CaNi12B6 (R-3m): theory against experiment

Lattice constant a: calculated: DFT-PBE 9.505 Å | lab: 9.528 Å (diffraction)
Lattice constant c: calculated: DFT-PBE 7.379 Å | lab: 7.407 Å (diffraction)
Volume: calculated: DFT-r2SCAN 9.94 Å³/atom; DFT-PBE 10.13 Å³/atom | lab: 10.22 Å³/atom (diffraction)